DFT results

| formula | space group | system | functional | remark | result | measured |
|---|---|---|---|---|---|---|
| RbGaBr₆ | #1 | - | DFT (r2SCAN) | doubtful | electron effective mass 2.27 mₑ | - |
| Ba₂NI | #166 | - | DFT-PBEsol | without LO-TO splitting | maximum zone-center phonon frequency (no LO-TO splitting) 332 cm⁻¹ | - |
| YTaSb | #129 | - | optB88-vdW | - | ΔEf -0.6 eV per atom | - |
| CsInBr3 | Imm2 | -4.5% biaxial strain in the (001) plane, other dimensions held | DFT-PBEsol | without LO-TO splitting | maximum zone-center phonon frequency (no LO-TO splitting) 234 cm⁻¹ | - |
| LaPdZnGa₂ | #22 | - | hybrid DFT (HSE06) | - | calculated bandgap energy 0.0 eV | - |
| LiCuAl₂Te₄ | #82 | - | DFT-PBEsol | - | θD from elastic constants 215.8 K | - |
| ZnMg₃SeTeS₂ | #25 | - | DFT (r2SCAN) | - | electron effective mass 0.25 mₑ | - |
| Ba4Y3LuO10 | Cm | - | DFT-PBEsol | - | electron effective mass 0.49 mₑ | - |
| Mg2ZnIn2Se6 | P1 | - | DFT (r2SCAN) | - | ΔEf -1.0 eV per atom | - |
| beryllium oxide | #136 | - | DFT (r2SCAN) | - | single-crystal elastic constant C33 482.4 GPa; single-crystal elastic constant C44 139.0 GPa; polycrystalline Poisson's ratio ν (Hill average) 0.229; longitudinal sound speed in the polycrystalline material 11.62 km s⁻¹; transverse elastic wave velocity in the polycrystal 6.894 km s⁻¹; θD from elastic constants 1180 K | BeO (P63mc): Poisson's ratio 0.201 (isotropic average of measured elastic constants), longitudinal speed of sound 12.15 km/s (298 K), transverse speed of sound 7280 m/s, or 7.28 km/s (porosity 0.006), Debye temperature 1173 K (approximate) |
| CaAuAgIn | #216 | - | r²SCAN+SOC | - | ΔEf -0.5 eV per atom | - |
| Ta3Pt4 | I4/mmm | - | DFT (r2SCAN) | - | V/N 16 A^3/atom | - |
| Ruddlesden-Popper Ba₂ZrO₄ | #139 | - | DFT (r2SCAN) | - | V/N 17 A^3/atom | volume 17.16 Å³/atom (diffraction) |
| YNbS4 | P2/c | - | DFT-PBEsol | - | lowest zone-center optical phonon frequency (negative if imaginary) 70.09 cm⁻¹ | - |
| La₆MnZnN₂ | #139 | ε_biax = +1.2% in the (110) plane | MACE-MPA-0 (machine-learned potential) | - | strain energy Es 1.848 meV/atom; average in-plane normal stress (+ tensile, − compressive) 0.988 GPa | - |
| MgCdO2 | I-42d | - | SevenNet-0 (machine-learned potential) | - | bulk elastic modulus 103 GPa | - |
| Pb₃HgSnS₅ | #160 | - | hybrid DFT (HSE06) | - | V/N 25 A^3/atom | - |
| BaCaOS | #186 | - | LC-ωPBE | without LO-TO splitting | maximum zone-center phonon frequency (no LO-TO splitting) 561 cm⁻¹ | - |
| vanadium diphosphide | #12 | - | DFT (LDA) | - | V/N 13 A^3/atom | - |
| Y₆Zn₃AlGa₂ | #71 | uniaxial strain ∥ [001]: +1.2% | r²SCAN+D3(BJ)-ATM | - | V/N 23 A^3/atom | - |
| Rh₂Cu₃ | #139 | - | DFT (r2SCAN) | - | lowest zone-center optical phonon frequency (negative if imaginary) 95.99 cm⁻¹ | - |
| Ga₂Al₃P₂Sb₃ | #160 | P = 1.5 GPa | PET-OMAD-S+D3(BJ) (machine-learned potential) | without LO-TO splitting | maximum zone-center phonon frequency (no LO-TO splitting) 397 cm⁻¹ | - |
| BaSrMg4Cu4 | Cmmm | - | DFT (r2SCAN) | - | average distance between Sr and its 16 nearest neighbours 3.512 Å | - |
| W₂S₃Te | #156 | - | PET-OMat-S+D3(BJ) (machine-learned potential) | without LO-TO splitting | maximum zone-center phonon frequency (no LO-TO splitting) 422 cm⁻¹ | - |
| Li₂TeF₆ | #162 | - | DFT-PBEsol | - | total (electronic + ionic) dielectric constant 22 | - |
| α-tin | #227 | ε_biax = +3% in the (001) plane | WC | - | density of states N(E) averaged over approximately EF ± 0.2 eV 0.110 states/eV per atom | - |
| CdHgTe₂ | #160 | - | r²SCAN+rVV10 | - | V/N 35 A^3/atom | - |
| Al₃P₂As | #44 | - | GFN1-xTB (tight binding) | - | θD from elastic constants 423.8 K | - |
| AgCuTl2S4 | I-42m | +1.2% biaxial strain in the (001) plane | DFT (r2SCAN) | - | V/N 24 A^3/atom | - |
| diamond (carbon) | - | [001], [110] shear strain component = +1.12% | DFT (LDA) | - | lowest zone-center optical phonon frequency (negative if imaginary) 1308 cm⁻¹; ε∞ (isotropic average) 5.768; polarization-averaged long-wavelength refractive index 2.402 | unstrained C (Fd-3m): electronic permittivity 5.7; unstrained C (diamond, Fd-3m): refractive index 2.42 (average index) |
| CdSnZn2Te4 | C2/m | - | hybrid DFT (HSE06) | without LO-TO splitting | maximum zone-center phonon frequency (no LO-TO splitting) 146 cm⁻¹ | - |
| MgGaAlSe₃Te | #1 | - | PBEsol+D3 | - | ΔEf -0.8 eV per atom | - |